| compound | space group | measured | functional | remark | computed electronic band gap [eV] |
|---|---|---|---|---|---|
| Ni6AlGe | P4/mmm | - | DFT (r2SCAN) | - | 0.0 |
| hexagonal Ni13Ti3 | P-6m2 | - | DFT (r2SCAN) | - | 0.0 |
| orthorhombic GaAgTeSe | I212121 | - | DFT (r2SCAN) | - | 0.8 |
| BiAl(BO3)2 | C2 | - | PBE0 | - | 6.4 |
| rhombohedral LuNaO2 | R-3m | - | hybrid DFT (HSE06) | - | 5.6 |
| monoclinic C6H2F4 | P21/c | - | hybrid DFT (HSE06) | - | 5.0 |
| orthorhombic CdMgS2 | Pmn21 | - | hybrid DFT (HSE06) | - | 3.0 |
| RuSn | P213 | - | hybrid DFT (HSE06) | - | 0.4 |
| La3Mg2TaO9 | P21/c | LaMg0.6667Ta0.3333O3 (alloy, perovskite): optical gap = 4.6 eV (powder, diffuse reflectance) | hybrid DFT (HSE06) | - | 5.4 |
| tetragonal AgDyTe2 | P-421m | - | HSEsol | 4f levels left out | 1.4 |
| Ba2ZnTeO6 | Fm-3m | Ba2ZnTeO6 (12-layer polytype, R-3m): band gap = 3.52 eV (powder, UV-visible absorption) | HSEsol | - | 2.9 |
| InSbTe3 | P21/m | - | hybrid DFT (HSE06) | - | 0.0 |